Calculated properties

PBEsol predicts that N at the O position (next to 3 Si) in ordered Sn0.25Si0.75O2 [Cmmm] (1 in 32) has a substitution energy of 4.25 eV. r²SCAN+rVV10 predicts that a sheet of 3R-MoSSe [R3m] (1 layer) (remark: doubtful) has an E_vac − E_CBM of 4.43 eV. r2SCAN predicts that a (110) film of InP (about 8 Å thick) has a calculated lowest direct band-gap energy E_dir of 1.673 eV. rigid-ion Morse (force field) predicts that ordered Sr0.25Ca0.25Ba0.5ZrO3 [I4/mmm] has an atomic volume of 14.5 Å3/atom. r2SCAN predicts that a neutral Si vacancy (next to 3 Mo, 5 Si and 2 W) in WMoSi4 [P21/m] (24-atom cell) has an average DOS within approximately ±0.4 eV of the Fermi level of 0.366 states/eV per atom. LDA gives the (11-20) face of PdPtTe2 [R3m] (4.0 Å film) an ionization energy of 5.45 eV. MACE-MPA-0 (machine-learned potential) gives the (001) face of NiFe [C2/m] (12.8 Å film) a surface energy of 2.73 J/m². PBE+D3(BJ) gives the (010) face of ordered Ga0.5Al0.5N [Pmc2_1] (10.9 Å film) a calculated E_g of 2.33 eV. SCAN predicts that the (11-20) face of Ga2AlP2As [P3m1] (4.0 Å film) has an E_vac − E_CBM of 3.68 eV. SevenNet-0 (machine-learned potential) gives CuAg2TeS3I [Cm] a ΔH_f of -0.13 eV per atom. MACE-MPA-0 (machine-learned potential) gives the (11-20) face of NaInS2 [R-3m] (5.7 Å film) a surface energy of 0.54 J/m². LAK gives a neutral W vacancy in WTiC2 [R-3m] (28-atom cell, from the pure elements) (remark: doubtful: it includes the strain energy of another functional's geometry) a formation energy E_f of 2.48 eV. PBEsol gives a neutral Sb vacancy in ordered In0.5Al0.5P0.5Sb0.5 [Pmm2] (32-atom cell, from the pure elements) a formation energy E_f of 1.79 eV. LDA gives ordered Si0.875Ge0.125 [R3] a ΔH_f of 0.14 eV per atom. PBEsol predicts that Ag substituting for Pb in CaBi2Pb [P4/mmm] (25% Ag) has an average DOS within approximately ±0.4 eV of the Fermi level of 0.470 states/eV per atom. r2SCAN predicts that N substituting for O (site 3 of 4) in TiO2(B) [C2/m] (12.5% N) has a calculated largest E_g near the Fermi energy of 0.852 eV and a calculated HOMO-LUMO gap of 0.815 eV. Measurements on TiO2 (TiO2 (B), C2/m) find a band gap of 3.0 eV (n-type). PBEsol predicts that Rb2LiAu3 [P-3m1] (remark: doubtful: the gap is so narrow that the bands may be inverted) has a CBM effective mass of 0.44 m_0. PBEsol predicts that the (11-20) face of CaCuAlSb2 [P3m1] (4.4 Å film) has a surface energy of 0.49 J/m². PBE+D3(BJ) gives a sheet of PbZnSeTe [R3m] (4 layers) a cleavage energy of 0.35 J/m². PBEsol gives neutral interstitial O in TaRu3 [Pm-3m] (32-atom cell) a greatest distance moved by any host atom of 0.178 Å. PET-OMat-S (machine-learned potential) gives the (110) face of CrTiHfN3 [I4mm] (6.5 Å film) a surface energy of 1.04 J/m². HSE06 predicts that β-tin nitride has a calculated E_g of 1.37 eV. Measurements on Sn3N4 (γ, spinel, Fd-3m) find a band gap of 1.55 eV. BLYP predicts that Pt at the Ni position (6-fold site) in HfNi5 [F-43m] (1 in 20) (remark: doubtful: the result may have an error that comes from the set-up or the analysis) has a cell spin magnetic moment of 0.022 μ_B. HSE06 predicts that the (001) face of ordered Zr0.5Ti0.5O2 [P2/c] (7.6 Å film) has a calculated E_g of 3.97 eV. In the lab, bulk Zr0.5Ti0.5O2 (alloy, Pbcn) shows a band gap of 3.65 eV (diffuse reflectance at room temperature). HSE06 predicts that a sheet of ordered WS1.5Se0.5 [Cm] (2 layers) has a calculated lowest direct band-gap energy E_dir of 2.111 eV. PBE gives neutral antisite Os on the S sublattice in pyrite-type osmium disulfide [Pa-3] (24-atom cell) (remark: doubtful: the moment doesn't fit the electron count, so bands are partly filled on this k-mesh) a cell spin magnetic moment of 1.531 μ_B and a maximum site-projected spin moment of 0.685 μ_B. MACE-MPA-0 (machine-learned potential) predicts that HfSnSiGeO8 [Cmm2] has a G_Hill of 116.3 GPa, a modulus of elasticity (Hill average) of 295.3 GPa, a maximum phonon frequency at Γ (simulation cell) of 810.6 1/cm, a ΔE_mix vs. Cmmm Sn2SiGeO8 and Cmmm Hf2SiGeO8 of 1.791 meV per atom, a Poisson's ratio (Voigt–Reuss–Hill average) of 0.270 and a polycrystalline longitudinal sound velocity of 7.338 km/s. LDA gives a neutral F vacancy in hieratite (potassium hexafluorosilicate) (36-atom cell, from the pure elements) a formation energy E_f of 6.72 eV. PBEsol predicts that ordered Fe3Al0.5In0.5C [Fm-3m] has an atomic volume of 10.6 Å3/atom. PBE gives the (11-20) surface of Al2PAs [R3m] (9.9 Å film) a calculated E_g of 0.90 eV. PBEsol gives the (110) surface of TaC [F-43m] (6.7 Å film) an E_vac − E_CBM of 4.20 eV. PBE+D3(BJ) predicts that a sheet of LaI3 (lanthanum iodide) [R-3] (1 layer) has an E_vac − E_CBM of 3.64 eV.